Calculated properties

With DFT-LDA, we obtain for ZrCoNiCu in Pmmm a cell volume per atom of 12.5 Å^3/atom. With DFT (PBEsol), we obtain for Pt in R-3m a mass per unit volume of 21.46 g cm⁻³, an average nearest-neighbor distance of 2.746 Å, a lattice parameter a of 2.746 Å, a c-axis lattice parameter of 20.79 Å and an average of the 12 shortest interatomic distances from the Pt site of 2.774 Å. In experiments on Pt (cubic, Fm-3m), the density is 21.4 g/cm³. Calculations on NaPbCoH6 in F-43m with hybrid DFT (HSE06) yield a calculated band-gap energy of 2.76 eV. With PET-MAD-S 1.6+D3(BJ) (machine-learned potential), we obtain for Sc3GaAl2N6 in Cm (uniaxially strained by +1.6% along [001], zero transverse strain) a total energy per atom referenced to zero strain of 3.005 meV/atom and a uniaxial stress σ (positive in tension) of 5.008 GPa. With DFT (r2SCAN), we obtain for Hf2Co3Ga in R-3m a N(E) within ~0.2 eV of E_F of 0.771 states/eV per atom. Calculations on GdYP2 in R-3m with DFT (r2SCAN) yield a net magnetization of 1.75 μB/atom. Calculations on AgAlS2 in Ama2 with DFT (r2SCAN) yield a cell volume per atom of 21.3 Å^3/atom. In the lab, AgAlS2 (P3m1) shows a volume of 18.14 Å³/atom (diffraction). With WC, we obtain for MnRhNiGa in Pmmm a N(E) within ~0.2 eV of E_F of 0.408 states/eV per atom, a Fermi velocity averaged over the Fermi surface of 4.289 10⁵ m/s, a spin polarization near the Fermi level of 4.52 % and a max. atomic spin moment m_s of 3.466 Bohr magnetons. With GW (G₀W₀@r2SCAN), we obtain for Y4GaScN6 in C2/m a calculated minimum vertical band gap of 2.115 eV. Calculations on ZrNbMn2Ge2 in P4mm with DFT (r2SCAN) yield a mass per unit volume of 7.719 g cm⁻³, an average nearest-neighbor distance of 2.579 Å, a lattice parameter a of 3.707 Å, a c-axis lattice parameter of 6.876 Å and an average of the 8 shortest interatomic distances from the Mn site of 2.569 Å. Calculations on MgLu3Rh3Zn2 in Amm2 with DFT (PBEsol) yield a cell volume per atom of 18.1 Å^3/atom. Calculations on HfNbZrS6 in R3 with r2SCAN+rVV10 yield a cell volume per atom of 21.4 Å^3/atom. Calculations on CaBi2S4 in R-3m with rev-vdW-DF2 yield a shear modulus (VRH average) of 24.09 GPa, a VRH Young's modulus of 59.75 GPa, an elastic modulus C11 of 93.30 GPa, an elastic modulus C12 of 26.24 GPa and an elastic modulus C13 of 21.79 GPa. With MVS, we obtain for Ni2AuIn2 in P3m1 a N(E) within ~0.2 eV of E_F of 0.514 states/eV per atom. Calculations on Mn3Rh in P-4m2 (+1.8% shear strain between [001] and [110]) with DFT (r2SCAN) yield a net magnetization of 0.00 μB/atom. Calculations on Zr2N2O in I4/mmm (biaxially strained by +1% in the (100) plane) with SCAN+rVV10 yield a cell volume per atom of 17.8 Å^3/atom.